hcp zirconium, +1% biaxial strain parallel to (0001) by GGA-PBEsol → volume 22.7 Å³ per atom; vs experiment: unstrained Zr (P63/mmc): volume 23.28 Å³/atom (diffraction)
GaInScN3 (P3m1, No. 156) by GGA-PBEsol → volume 11.0 Å³ per atom
MoSnSe4 (I-4, No. 82) by LDA → volume 28.0 Å³ per atom
thallium antimony ditelluride (R-3m, No. 166) by rSCAN → volume 34.3 Å³ per atom; vs experiment: volume 32.93 Å³/atom (diffraction)
rutile tin(IV) oxide (P42/mnm, No. 136), -1% biaxial strain parallel to (001) by MACE-MPA-0+D3(BJ) (machine-learned potential) → volume 12.2 Å³ per atom; vs experiment: unstrained SnO2 (P42/mnm): volume 11.97 Å³/atom (diffraction)
InGaN2 (R3m), +2.4% uniaxial strain along [0001] by GGA-PBEsol → volume 13.6 Å³ per atom
HfSiS (P4/nmm) by GGA-PBEsol → volume 16.2 Å³ per atom; vs experiment: volume 16.52 Å³/atom (diffraction)
ordered Cs0.25K0.75Br (Pm-3m, No. 221) by GGA-PBE → volume 41.5 Å³ per atom
TiHfC (R3m, No. 160) by PET-OMat-S (machine-learned potential) → volume 14.8 Å³ per atom
GaIn2P3 (P-3m1, No. 164) by GGA-PBEsol → volume 19.0 Å³ per atom
fluorite-type Ga2Pt by MACE-MPA-0 (machine-learned potential) → volume 18.1 Å³ per atom; vs experiment: volume 17.21 Å³/atom (diffraction)
ZrTaC2 (P4/mmm) by GGA-PBE → volume 12.0 Å³ per atom
Ti3BPb (Pm-3m, No. 221) by PET-OMAD-S (machine-learned potential) → volume 16.1 Å³ per atom
hexagonal close-packed metallic lithium, -3% axial strain in the [0001] direction by GGA-PBE → volume 19.8 Å³ per atom; vs experiment: unstrained Li (P63/mmc): volume 21.34 Å³/atom (78 K, diffraction)
CaF2 (Fm-3m), at 16 GPa by LAK → volume 11.9 Å³ per atom; vs experiment: CaF2 (Fm-3m) at ambient pressure: volume 13.59 Å³/atom (diffraction)
Pb3Mg8Si (Pm-3m, No. 221) by GGA-PBEsol → volume 25.0 Å³ per atom
CsCl-type AgLi (Pm-3m, No. 221), +1% biaxial strain parallel to (110) by GGA-PBEsol → volume 15.1 Å³ per atom; vs experiment: unstrained AgLi (Pm-3m): volume 15.90 Å³/atom (diffraction)
CrB-type NbB (Cmcm) by PET-OMat-S (machine-learned potential) → volume 11.6 Å³ per atom; vs experiment: volume 11.39 Å³/atom (diffraction)
K4Br3F (Pm-3m) by PET-OMAD-S (machine-learned potential) → volume 32.2 Å³ per atom
B19 IrW by SevenNet-0 (machine-learned potential) → volume 15.2 Å³ per atom; vs experiment: volume 14.78 Å³/atom (diffraction)
lanthanum platinum borocarbide (I4/mmm, No. 139) by r²SCAN → volume 13.5 Å³ per atom
indium monoiodide (Cmcm, No. 63) by r²SCAN → volume 37.8 Å³ per atom; vs experiment: volume 37.35 Å³/atom (diffraction)
CuCaP (P63/mmc, No. 194) by LDA → volume 17.3 Å³ per atom
niobium hemicarbide (P-3m1, No. 164) by SevenNet-0 (machine-learned potential) → volume 14.3 Å³ per atom